First-principles data

Formula & Space group & Functional & Calculated direct band gap [eV] & Calculated Eg (with SOC) [eV] & measured \\
\hline
rutile-type zirconia & - & HSE06 & 5.23 & 5.21 & ZrO2 (monoclinic, P21/c): smallest direct gap 5.3 eV (electron energy loss spectroscopy); ZrO2 (phase not stated): band gap 5.8 eV (indirect) \\
CaAlCl₅ & C2/c & HSE06 & 6.43 & 6.42 & - \\